Simulation summary

PBEsol gives strontium magnesium fluoride (space group P4/mmm) a calculated minimum vertical band gap of 5.647 eV.

PBE+D3(BJ) predicts that aluminum chloride (space group C2/m) ((001)-plane biaxial strain: -1.2%) has a calculated minimum vertical band gap of 5.199 eV.

Experimentally, unstrained Al0.75Ga0.25As (alloy, F-43m) has a smallest direct gap of 2.42 eV (300 K, Schottky barrier photoresponse). HSE06 gives ordered Al$_{0.75}$Ga$_{0.25}$As (space group P$\bar{4}$3m) (+4.5% biaxial strain parallel to (111), zero out-of-plane strain) a calculated minimum vertical band gap of 1.237 eV.

Experiment gives In0.75Ga0.25P (P63mc) a band gap of 1.6 eV (nanostructure, 10 K, photoluminescence assigned to band-to-band emission). PBE+D3(BJ) predicts that ordered In$_{0.75}$Ga$_{0.25}$P (space group P$\bar{4}$3m) (uniaxial strain ∥ [110]: -3%) has a calculated minimum vertical band gap of 0.719 eV.

When YTaO4 (C2/c) is measured, the optical gap is 5.0 eV (single crystal, absorption edge from Tauc plots of polarized transmittance). HSE06@PBE predicts that fergusonite yttrium tantalate (space group C2/c) has a calculated minimum vertical band gap of 6.155 eV.

PBE0@PBE predicts that Sr3ReH7 (space group P63/mmc) has a calculated minimum vertical band gap of 2.656 eV.

PBEsol gives sodium lanthanum titanate (space group P4/mmm) (+2.25% [110]/[001] shear strain) a calculated minimum vertical band gap of 2.121 eV.

PBE+U gives ordered CuTa$_{0.5}$Nb$_{0.5}$O$_{3}$ (space group R3) a calculated minimum vertical band gap of 1.151 eV.

Measurements on Ga1.5Al0.5O3 (alloy, monoclinic beta, C2/m) find a band gap of 5.15 eV (film, XPS energy loss onset). RPBE+D3 gives ordered Ga$_{1.5}$Al$_{0.5}$O$_{3}$ (space group Cm) a calculated minimum vertical band gap of 2.595 eV.

Measurements on GaInO3 (β-Ga2O3 type, C2/m) at ambient pressure find a band gap of 3.3 eV (approximate). PBE gives GaInO$_{3}$ II (at 6 GPa) a calculated minimum vertical band gap of 1.976 eV.

PBE gives ordered Mg$_{0.875}$Zn$_{0.125}$O (space group P2/m) ((010)-plane biaxial strain: +3%) a calculated minimum vertical band gap of 3.178 eV.

HSEsol gives K2CrO4 (space group Cmcm) (on the lattice of Ag2CrO4) a calculated minimum vertical band gap of 4.448 eV.